Computed values

formula, space group, case, functional, remark, mean atomic volume [Å³/atom], lab value
LuAg2In, I4/mmm, -, PBEsol, -, 20, -
orthorhombic SiS₂, Ibam, -2.25% [010] uniaxial strain, PBEsol+D3(BJ), doubtful: it relaxed to a cell whose proportions differ from the given one's by over 8%, 22, unstrained SiS2 (Ibam): volume = 24.65 Å³/atom (diffraction)
Cs₄Li₄PoTe₃, I4mm, -, PBEsol, -, 34, -
V₂W, I4/mmm, -, HISS, -, 14, -
GeC, P4₂/mnm, -, r2SCAN, -, 12, -
CsRbS₂, Imm2, -, AM05, -, 39, -
MgGeN₂, R3̄m, -, PBEsol, -, 9, -
Ta₄MnCo, I422, -, PBEsol, -, 15, -
Mg₂ZnN₂, I4/mmm, +1% [100] uniaxial strain, TM, -, 12, -
CaPb₂WO₆, C2/m, -, MACE-MPA-0 (machine-learned potential), -, 15, -
beta-HfMo₂O₈, C2/c, +1% (001) biaxial strain, PET-MAD-S 1.6 (machine-learned potential), -, 13, -
Ag3Al, P-6m2, -, r2SCAN, -, 17, -
AgAlSiTeSe₃, P1, -, PBEsol, -, 25, -
PtCo3, Pm-3m, -, PET-OMat-S (machine-learned potential), -, 12, -
NaCdBi, F4̄3m, -, r2SCAN, -, 30, -
NaCaLaF₆, P3, -2% (0001) biaxial strain, vdW-DF3-opt1, -, 13, -